At the GGA-PBEsol level, NpS2 (P4/nmm) shows a volume of 18 Å³ per atom.
According to HSE06+D3, S (C2/c) (-1.5% biaxial strain in the (100) plane) has a volume of 28 Å³ per atom. Measurements on unstrained S (Fddd) find a volume of 25.78 Å³/atom (diffraction).
At the GGA-PBEsol level, SeTe5Zn6 (I222) shows a volume of 24 Å³ per atom.
According to rev-vdW-DF2, MnSe (P-3m1) has a volume of 23 Å³ per atom. Experimentally, MnSe (P63mc) has a volume of 24.70 Å³/atom (diffraction).
At the GGA-PBEsol level, Ca2ZrO2Se2 (I4/mmm) shows a volume of 19 Å³ per atom.
According to HSEsol, Ag3Pt2 (I4/mmm) has a volume of 16 Å³ per atom.
According to HSEsol, AsBHfTi (P63mc) has a volume of 15 Å³ per atom.
According to r²SCAN, HfNO2Sc (I212121) has a volume of 12 Å³ per atom.
At the r²SCAN level, ordered Cs0.5K0.5NaTe (Pmma) shows a volume of 38 Å³ per atom.
At the SevenNet-0 (machine-learned potential) level, Ga2LaNi4Y (P-6m2) (+3.6% biaxial strain in the (0001) plane) shows a volume of 18 Å³ per atom.
At the r²SCAN level, Al2CoNbNi2 (Pmma) shows a volume of 12 Å³ per atom.
At the r²SCAN level, InPd7 (I4/mmm) (at 5 GPa) shows a volume of 15 Å³ per atom.
According to r²SCAN, Na4O5Se (I4) has a volume of 12 Å³ per atom.
According to GGA-PBEsol, KLiMg3O4 (Cm) has a volume of 12 Å³ per atom.
According to GGA-PBEsol, Ni2O6TaY (R3) has a volume of 11 Å³ per atom.
At the PET-OMat-S (machine-learned potential) level, bcc Co shows a volume of 11 Å³ per atom. Measurements on Co (Fm-3m) find a volume of 11.13 Å³/atom (diffraction).
At the PET-OMat-S (machine-learned potential) level, C5CrMo2W2 (Pm) (Amm2 order with 0% unlike pairs) shows a volume of 10 Å³ per atom.
According to SevenNet-0 (machine-learned potential), Ta6PdPt (Pm-3) (+0.8% uniaxial strain along [111]) has a volume of 18 Å³ per atom.
At the HSE level, wurtzite-stannite Cu2HgGeS4 (Pmn21) (at 12 GPa) shows a volume of 18 Å³ per atom. Experiment gives Cu2HgGeS4 (I-42m) at ambient pressure a volume of 19.84 Å³/atom (diffraction).
According to PET-OMat-S (machine-learned potential), Co3Fe3Mn2 (R-3m) has a volume of 10 Å³ per atom.
At the r²SCAN level, Pd6SbSc (P4/mmm) (-1.2% biaxial strain in the (100) plane) shows a volume of 16 Å³ per atom.
At the r²SCAN level, alpha-Al4C4Si (+1% uniaxial strain along [0001]) shows a volume of 11 Å³ per atom. Experimentally, unstrained Al4C4Si (P63mc) has a volume of 11.20 Å³/atom (298 K, diffraction).
At the mBEEF level, NaLi2AcP2 (P-3m1) shows a volume of 20 Å³ per atom.
At the r2SCAN0 level, ordered MgIn1.5Ga0.5O4 (R-3m) shows a volume of 12 Å³ per atom.